DFT results

formula, symmetry, case, experiment, functional, remark, result
orthorhombic Lu4Sb3Se, "Cmmm, no. 65", -, -, r²SCAN, -, net magnetic moment 0.00 μB/atom
MgInAlSnSb4, I-4, -, -, r²SCAN, -, bulk modulus 45 GPa
LiPd3H4, Pbam, -, -, isotropic Eliashberg theory in r²SCAN, -, superconducting temperature by isotropic Eliashberg theory 9.2 K
trigonal Sr2Al2TiGeB2O12, "P-3, no. 147", temperature: 300, -, "Boltzmann equation in PET-MAD, on a structure that the potential relaxed and DFT didn't", -, share of the lattice thermal conductivity that is tunnelling between modes at 300 K by the Boltzmann equation in a learned potential 13.02 %; share of the heat-carrying phonons' scattering that is by four-phonon collisions at 300 K by the Boltzmann equation in a learned potential 8.9 %; free path beyond which half of the heat is carried at 300 K by the Boltzmann equation in a learned potential 9.5 nm; lattice thermal conductivity along a at 300 K by the Boltzmann equation in a learned potential 5.30 W/(m K); lattice thermal conductivity along b at 300 K by the Boltzmann equation in a learned potential 5.30 W/(m K); lattice thermal conductivity along c at 300 K by the Boltzmann equation in a learned potential 1.51 W/(m K)
hexagonal Hf2ZrO3, "P-62m, no. 189", temperature: 300, -, "Boltzmann equation in PET-MAD, on a structure that the potential relaxed and DFT didn't", without scattering by electrons, mean lattice thermal conductivity at 300 K by the Boltzmann equation in a learned potential 27.23 W/(m K); lattice thermal conductivity in its best direction at 300 K by the Boltzmann equation in a learned potential 28.16 W/(m K); lattice thermal conductivity in its worst direction at 300 K by the Boltzmann equation in a learned potential 25.35 W/(m K); ratio of the best direction's lattice thermal conductivity to the worst's at 300 K by the Boltzmann equation in a learned potential 1.11; mean lattice thermal conductivity with one isotope of each element at 300 K by the Boltzmann equation in a learned potential 28.62 W/(m K); lattice thermal conductivity along a at 300 K by the Boltzmann equation in a learned potential 28.16 W/(m K)
hexagonal ScMoN2(10-10) slab, "P6_3/mmc, no. 194", -, -, r²SCAN, -, surface energy 1.26 J/m2
γ-yttrium pyrosilicate(010) slab, -, -, -, r²SCAN, -, surface energy 1.18 J/m2
rhombohedral TbFe6Sn4, "R-3m, no. 166", -, -, r²SCAN, -, density 8.64 g/cm³; energy above competing phases 154 meV/atom; states at Fermi level 0.38 per eV per atom
monoclinic La6(B3O9)(BO3)3, "Pm, no. 6", temperature: 300, -, Boltzmann equation in r²SCAN, -, "mean lattice thermal conductivity in r2SCAN at 300 K 1.87 W/(m K); lattice thermal conductivity in its worst direction at 300 K by the Boltzmann equation in r2SCAN 1.67 W/(m K); ratio of the best direction's lattice thermal conductivity to the worst's at 300 K by the Boltzmann equation in r2SCAN 1.26; mean width of the phonons, as a share of their frequency, at 300 K by the Boltzmann equation in r2SCAN 3.50 %; share of the lattice thermal conductivity that is tunnelling between modes at 300 K by the Boltzmann equation in r2SCAN 21.00 %"
orthorhombic ordered SnTe0.5Se0.5, "Pmc2_1, no. 26", temperature: 300, -, "derived from AMSET without the carriers' screening of phonons (r²SCAN's bands fitted to HSE06's, with spin-orbit coupling), and from the phonons' Boltzmann equation (r²SCAN+rVV10)", -, peak figure of merit with electrons at 600 K for the lattice scaled from 300 K 1.48
tetragonal Rb5O, "P4/mbm, no. 127", -, -, "r²SCAN+rVV10, harmonic", -, "lowest optical phonon at Γ (negative if imaginary) by r2SCAN 9 cm⁻¹; highest phonon at Γ without the LO shift by r2SCAN 250 cm⁻¹; lowest phonon among the waves that double the cell (negative if imaginary) by r2SCAN 7 cm⁻¹; most imaginary phonon (negative, or 0 if there is none) by r2SCAN 0 cm⁻¹; top of the phonon spectrum by r2SCAN 250 cm⁻¹; mean phonon frequency by r2SCAN 77 cm⁻¹"
Hf4Si3AsTe4, P-42m, -, -, r²SCAN, -, phonon-limited resistivity at 300 K along the best direction in r2SCAN 12.12 μΩ cm; ratio of the highest to the lowest resistivity by direction in r2SCAN 22.67; phonon-limited resistivity at 77 K by Ziman's formula in r2SCAN 2.24 μΩ cm; rise of the phonon-limited resistivity with temperature at 300 K in r2SCAN 0.387 % per K; Drude lifetime of the electrons at 300 K in r2SCAN 24.5 fs; plasma energy in r2SCAN 3.35 eV
cubic LiMg4Cu4Ge4, "P-43m, no. 215", -, -, r²SCAN+rVV10, -, bulk modulus 83 GPa
tetragonal CaMg3Ge4As8, "P-4, no. 81", -, -, HSE06, -, calculated band gap 1.45 eV
Ti2AlC2, P-6m2, -, -, r²SCAN, -, bulk modulus 184 GPa
rhombohedral K6CdTl6Pb6, "R-3, no. 148", -, -, r²SCAN, -, calculated band gap 0.40 eV
RbAl3GeSb2, Ama2, -, -, HSE06, -, net magnetic moment 0.00 μB/atom
hexagonal Zr3C2Bi, "P6_3/mmc, no. 194", -, -, r²SCAN, -, calculated band gap 0.00 eV
trigonal LaGeTaO6, "P312, no. 149", -, -, "a learned potential, harmonic, on a structure that the potential relaxed and DFT didn't", -, "lowest optical phonon at Γ (negative if imaginary) by a learned potential 92 cm⁻¹; highest phonon at Γ without the LO shift by a learned potential 776 cm⁻¹; lowest phonon among the waves that double the cell (negative if imaginary) by a learned potential 9 cm⁻¹; most imaginary phonon (negative, or 0 if there is none) by a learned potential 0 cm⁻¹; top of the phonon spectrum by a learned potential 781 cm⁻¹; mean phonon frequency by a learned potential 372 cm⁻¹"
rhombohedral ZrSnO3, "R-3, no. 148", -, -, MS2, -, density 4.65 g/cm³
tetragonal CaPt2Be2, "I4/mmm, no. 139", -, -, r²SCAN, -, energy above competing phases 40 meV/atom; states at Fermi level 0.16 per eV per atom
monoclinic TlRh5S8, "C2/m, no. 12", "temperature: 600, bands: hse06, carriers: holes, doping: 19", -, "AMSET without the carriers' screening of phonons (r²SCAN's bands fitted to HSE06's, with spin-orbit coupling)", -, Seebeck coefficient with 10¹⁹ holes per cm³ at 600 K by AMSET 485 μV/K; peak power factor with holes at 600 K by AMSET 12.5 μW/(cm K²); peak power factor with holes at 600 K by AMSET along the best axis 16.2 μW/(cm K²); ratio of the best axis's peak power factor with holes at 600 K by AMSET to the worst axis's at that doping 1.6; peak figure of merit with holes at 600 K for an assumed lattice 0.61
monoclinic ferric phosphate, "P2_1/c, no. 14", -, FePO4 (P3121): bulk modulus = 24.2 GPa (high-pressure neutron powder diffraction), r²SCAN+U, -, bulk modulus 59 GPa
trigonal Al2Ta6O11, "P-3m1, no. 164", -, -, "r²SCAN, at 300 K with vibrations", -, volume at 300 K with vibrations by r2SCAN 11.75 Å³ per atom